Simulation summary

OsTiScO6 (P1, No. 1) by r2SCAN+U => formation energy per atom -2.5 eV atom⁻¹
RuNiW (Pnma, No. 62) by r2SCAN => formation energy per atom 0.0 eV atom⁻¹
Th8In4Fe4As3PO20 (P4mm, No. 99) by r2SCAN => formation energy per atom -2.8 eV atom⁻¹
CeTh2P2N2 (R-3m) by r2SCAN => formation energy per atom -1.8 eV atom⁻¹
VIrBi2Te6 (P-1, No. 2) by r2SCAN+rVV10 => formation energy per atom -0.3 eV atom⁻¹
PdO2 (P-3m1, No. 164) by r2SCAN+U => formation energy per atom -0.5 eV atom⁻¹
WSnHfSe6 (P-1, No. 2) by r2SCAN+rVV10 => formation energy per atom -0.8 eV atom⁻¹
Ga3PtV4 (P-4m2, No. 115) by r2SCAN => formation energy per atom -0.4 eV atom⁻¹
TaN2 (P-6m2, No. 187) by r2SCAN => formation energy per atom -0.6 eV atom⁻¹
Cs2KMnH6 (I4/mmm) by r2SCAN => formation energy per atom -0.2 eV atom⁻¹
PdB3 (P4/mmm, No. 123) by r2SCAN => formation energy per atom 0.3 eV atom⁻¹
La2ScSi (I4/mmm) by r2SCAN => formation energy per atom -0.5 eV atom⁻¹
IrZn4C3 (P-1) by r2SCAN => formation energy per atom -0.1 eV atom⁻¹
SnSc2O5 (Cc, No. 9) by r2SCAN+rVV10 => formation energy per atom -3.1 eV atom⁻¹
LiInF4 (I41/a) by r2SCAN => formation energy per atom -3.0 eV atom⁻¹
Nb6Si (C2/m, No. 12) by r2SCAN => formation energy per atom -0.2 eV atom⁻¹
Ag2Te (Pnma, No. 62), no spin by r2SCAN+rVV10 => formation energy per atom -0.1 eV atom⁻¹; vs measured: Ag2Te (P21/c): formation enthalpy -37.3 kJ/mol
SnZrF6 (C2/m, No. 12), no spin by r2SCAN+rVV10 => formation energy per atom -3.5 eV atom⁻¹
chalcopyrite ZnSnP2 (I-42d) by r2SCAN => formation energy per atom -0.3 eV atom⁻¹; vs measured: formation enthalpy -86.6 kJ/mol
IrO2H (Pmn21, No. 31) by r2SCAN+rVV10 => formation energy per atom -0.8 eV atom⁻¹
PbO (Ibam, No. 72) by r2SCAN+rVV10 => formation energy per atom -1.3 eV atom⁻¹; vs measured: PbO (phase not stated): formation enthalpy -217.32 kJ/mol (298.15 K)
Cr2ZnO4 (Fd-3m, No. 227) by r2SCAN+U => formation energy per atom -2.3 eV atom⁻¹; vs measured: formation enthalpy -1550 kJ/mol (298 K, thermochemical tables)
FeLa2S4 (P21/c, No. 14) by r2SCAN+rVV10 => formation energy per atom -1.9 eV atom⁻¹
Ru2FeCuO6 (C2/m, No. 12) by r2SCAN+U => formation energy per atom -1.0 eV atom⁻¹
Ca2Ti5O12 (P-1) by r2SCAN => formation energy per atom -3.3 eV atom⁻¹
GaInO (P21/c, No. 14) by r2SCAN => formation energy per atom -1.2 eV atom⁻¹
Ca5GeP2 (Pnma, No. 62) by r2SCAN => formation energy per atom -1.1 eV atom⁻¹
VMg2Se4F (Pm, No. 6) by r2SCAN+rVV10 => formation energy per atom -1.5 eV atom⁻¹
SnCF8 (P31m, No. 157) by r2SCAN+rVV10 => formation energy per atom -2.3 eV atom⁻¹
Nb4KO5F (P4/mmm, No. 123) by r2SCAN => formation energy per atom -2.5 eV atom⁻¹
WSbO5 (P-1, No. 2) by r2SCAN+rVV10 => formation energy per atom -2.0 eV atom⁻¹
NiCuCaTe3 (P3, No. 143) by r2SCAN => formation energy per atom -0.7 eV atom⁻¹